HSE06 run on Ni2Pt3Co3(1 0 0) surface [Immm], 9.1 Å thick layer finished: theoretical band gap Eg = 0.00 eV
PBEsol run on AlCo2Mo(1 1 0) surface [Fm-3m], 8.2 Å thick layer finished: theoretical band gap Eg = 0.00 eV
HSE06 run on Cu2TlCsCl4(0 1 0) surface [I222], 4.0 Å thick layer finished: theoretical band gap Eg = 4.69 eV
HSE06 run on ZnPdSr2(11-20) surface [R3m], 4.4 Å thick layer finished: theoretical band gap Eg = 0.00 eV
HSE06 run on Sr2MgPt2Sn3 [Cm], (010) surface, 11.1 Å film finished: theoretical band gap Eg = 0.00 eV
HSE06 run on CuLaMgP2(11-20) surface [P3m1], 4.1 Å thick layer finished: theoretical band gap Eg = 1.90 eV
optB88-vdW run on NbO2 [P-1] finished: theoretical band gap Eg = 0.00 eV; vs experiment: NbO2 (I41/a): band gap = 0.88 eV
HSE06 run on SrLi2Na2P2 [R-3m] finished: theoretical band gap Eg = 1.78 eV
r2SCAN+D3(BJ)-ATM run on SnTeS4 [P2/m], sheet, 2 layers finished: theoretical band gap Eg = 0.99 eV
PBEsol run on GaZn2NO2 [Cmc21] finished: theoretical band gap Eg = 1.09 eV
HISS run on gadolinium niobate(1 0 1) surface [I41/a], 9.4 Å thick layer (remark: doubtful: the cells may differ in a second way, such as a distortion that only some of them made, so their differences needn't come from the stated change) finished: theoretical band gap Eg = 5.87 eV; vs experiment: GdNbO4 (C2/c): optical gap = 4.93 eV (from a fit that allows for excitons, at an unstated temperature, by diffuse reflectance, on a powder)
MGGAC run on RuNbGe(11-20) surface [P-6m2], 4.2 Å thick layer finished: theoretical band gap Eg = 0.00 eV
revPBE0 run on Tl2CSe2S [Cc] finished: theoretical band gap Eg = 2.89 eV
r2SCAN+SOC run on Nb4B2SnS(11-20) surface [P-6m2], 4.9 Å thick layer finished: theoretical band gap Eg = 0.00 eV
r2SCAN+rVV10+SOC run on WTa2C3(0 0 1) surface [I4/mmm], 13.2 Å thick layer finished: theoretical band gap Eg = 0.00 eV
DSH run on LAO [P21/m] finished: theoretical band gap Eg = 7.49 eV; vs experiment: LaAlO3 (phase not stated): band gap = 5.8 eV
HSE06 run on SnGa5Ti4 [P4/m] finished: theoretical band gap Eg = 0.00 eV
vdW-DF-cx run on Ni4IrSc5 [P4/mmm] finished: theoretical band gap Eg = 0.00 eV
sX-LDA run on Al2RhIr(1 1 0) surface [Fm-3m], 4.2 Å thick layer finished: theoretical band gap Eg = 0.00 eV
HISS run on Pd2Ta(0 1 0) surface [Immm], 5.8 Å thick layer finished: theoretical band gap Eg = 0.00 eV
HSE06 run on AlGeO3 [P-31m] finished: theoretical band gap Eg = 5.03 eV
HISS run on TaCrC2(1 1 0) surface [P4/mmm], 10.8 Å thick layer finished: theoretical band gap Eg = 0.00 eV
r2SCAN run on antiperovskite Sr3SnO [Pm-3m] (remark: doubtful: the gap is so narrow that the bands may be crossed or inverted) finished: theoretical band gap Eg = 0.04 eV
PBEsol run on NiRuTi2Sb2(1 1 0) surface [I-42d], 8.5 Å thick layer (remark: doubtful: the gap is so narrow that the bands may be crossed or inverted) finished: theoretical band gap Eg = 0.11 eV
PBEsol run on ScRbS2 [R-3m] finished: theoretical band gap Eg = 1.62 eV
HSEsol run on BeCd2SeTe2 [Imm2], (100) surface, 8.4 Å film finished: theoretical band gap Eg = 2.19 eV
LDA run on In4CuPt2(10-11) surface [R-3m], 11.0 Å thick layer finished: theoretical band gap Eg = 0.00 eV
HSE06 run on dinickel silicide, (100)-oriented slab, ~8 Å thick finished: theoretical band gap Eg = 0.00 eV
PBEsol run on Mg3S2Se [Immm] finished: theoretical band gap Eg = 2.24 eV
HSE06 run on Sn3Se4 [R-3m], ultrathin sheet, 1-layer finished: theoretical band gap Eg = 0.00 eV
HSE12s run on SmMoO4 [I41/amd] (remark: doubtful) finished: theoretical band gap Eg = 1.24 eV
HISS run on Ga3PtLa(1 0 0) surface [I4mm], 10.8 Å thick layer finished: theoretical band gap Eg = 0.00 eV